Calculated properties

When Y$_{6}$Ru$_{4}$ZnCd in #123 (uniaxially strained by -0.75% along [001]) is calculated with PET-MAD-S 1.6 (machine-learned potential), the energy relative to the unstrained cell is 0.292 meV/atom and the uniaxial stress, positive in tension is -0.622 GPa. When CsRbK$_{2}$Cl$_{4}$ in #10 is calculated with DFT-PBEsol, the refractive index at 193 nm is 2.102, the extinction coefficient at 193 nm is 0.360 and the long-wavelength refractive index (mean over directions) is 1.560. We ran vdW-DF2 on CsNaZnS$_{2}$ in #15 and found that its theoretical band gap is 2.48 eV. We ran PET-OMAD-S (machine-learned potential) on Be$_{3}$CdCu$_{3}$S$_{7}$ in #160 and found that its bulk modulus is 84 GPa. When Pb$_{5}$ZnSeTe$_{5}$ in #156 is calculated with DFT-PBEsol, the volume is 30.8 Å³ per atom. When VBr$_{2}$Cl in #40 (lattice fixed to that of TiBr$_{2}$Cl) is calculated with r2SCAN+rVV10, the mean distance to the nearest neighbour is 2.435 Å and the mean distance from the V site to its 6 nearest neighbours is 2.460 Å. We ran r2SCAN+D3(BJ) on Cu2ZnTiS4 in I-4, tetragonal and found that its volume is 18.5 Å³ per atom. When C16F8I2 in P21/c (at 6 GPa) is calculated with r2SCAN+D3(BJ) (remark: doubtful), the mean electron effective mass is 2.00 electron masses. When Sr2ZrPbO6 in R3 is calculated with CAM-B3LYP, the theoretical band gap is 6.99 eV. We ran DFT-PBEsol on Ba$_{3}$SSe$_{2}$ in #164 and found that its elastic Debye temperature is 224.9 K. We ran DFT (r2SCAN) on Bi$_{2}$MoO$_{6}$ in #41 and found that its mean electron effective mass is 1.47 electron masses. We ran DFT-PBEsol on IrNi$_{5}$ in #189 and found that its density of states within about 0.2 eV of the Fermi level is 1.592 states/eV per atom, its spin polarisation near the Fermi level is -53.71 % and its largest spin moment on one atom is 0.722 μB. When Ca$_{5}$P$_{8}$ in #12 (under biaxial strain of -1% in the (001) plane) is calculated with DSH, the theoretical smallest direct gap is 1.934 eV. We ran rev-vdW-DF2 on beta-HgS in F-43m and found that its volume is 26.3 Å³ per atom. In the lab, it shows a volume of 25.05 Å³/atom (diffraction). When CsMnFeO6 in P312 is calculated with DFT-PBEsol, the volume is 15.0 Å³ per atom. We ran DFT (r2SCAN) on Sc$_{5}$SiTe$_{4}$ in #87 and found that its density of states within about 0.2 eV of the Fermi level is 0.593 states/eV per atom. We ran revTPSS on Ta2Ru in P-3m1 (remark: doubtful: it includes the strain energy of another functional's geometry) and found that its formation energy is -0.28 eV per atom. When RbNiO$_{6}$I in #149 is calculated with LC-ωPBE, the volume is 15.0 Å³ per atom. We ran SG4 on Sn$_{4}$PbSe$_{5}$ in #87 (uniaxially strained by -1.2% along [100]) and found that its energy relative to the unstrained cell is 1.149 meV/atom and its uniaxial stress, positive in tension is -1.139 GPa. We ran hybrid DFT (HSE06) on Cd5ZnSTe5 in Pmm2 and found that its theoretical band gap is 1.49 eV. We ran vdW-DF on zinc germanium arsenide in #115 and found that its density of states within about 0.2 eV of the Fermi level is 0.091 states/eV per atom, its shear modulus (Hill average) is 30.02 GPa, its Young's modulus (Hill average) is 74.88 GPa, its elastic constant C11 is 90.84 GPa, its elastic constant C12 is 21.74 GPa and its elastic constant C13 is 35.10 GPa. When Ti$_{4}$Ru$_{6}$Bi$_{2}$SbAs in #8 (under biaxial strain of -1% in the (001) plane) is calculated with DFT (r2SCAN), the volume is 16.8 Å³ per atom. When Rh$_{6}$CuNiAl$_{4}$ in #139 (under biaxial strain of -2.4% in the (001) plane) is calculated with DFT-PBEsol, the volume is 12.6 Å³ per atom. When Ti$_{3}$MoPb$_{2}$ in #65 is calculated with DFT (r2SCAN), the bulk modulus is 125 GPa. We ran HLE17 on GeAs$_{2}$Te$_{4}$ in #166 (under biaxial strain of -1% in the (0001) plane) and found that its theoretical band gap is 0.51 eV. When VSn$_{2}$PtTe$_{8}$ in #156 is calculated with rev-vdW-DF2, the density of states within about 0.4 eV of the Fermi level is 0.635 states/eV per atom, the spin polarisation near the Fermi level is 31.49 % and the largest spin moment on one atom is 1.763 μB. When CoPt$_{3}$Ni$_{4}$ in #44 (under biaxial strain of +1% in the (100) plane) is calculated with DFT-PBEsol, the density of states within about 0.2 eV of the Fermi level is 1.318 states/eV per atom, the spin polarisation near the Fermi level is -60.68 %, the largest spin moment on one atom is 1.911 μB, the energy relative to the unstrained cell is 1.991 meV/atom and the mean in-plane stress, positive in tension is 2.651 GPa. When MgHg$_{4}$S$_{5}$ in #156 (P3m1 configuration, 10% heteroatomic pairs) is calculated with SevenNet-0+D3(BJ) (machine-learned potential), the volume is 25.2 Å³ per atom. When CoIn$_{2}$ in #36 (7.5 GPa) is calculated with HLE17, the density of states within about 0.2 eV of the Fermi level is 0.564 states/eV per atom. We ran PET-OMat-S (machine-learned potential) on TiFeAs in P-62m and found that its formation energy is -0.65 eV per atom. When Co$_{3}$Ge$_{2}$S$_{2}$ in #166 is calculated with BLYP, the density of states within about 0.2 eV of the Fermi level is 0.626 states/eV per atom, the spin polarisation near the Fermi level is 40.26 % and the largest spin moment on one atom is 0.317 μB. We ran DFT (r2SCAN) on FePdP in P4/nmm and found that its formation energy is -0.39 eV per atom.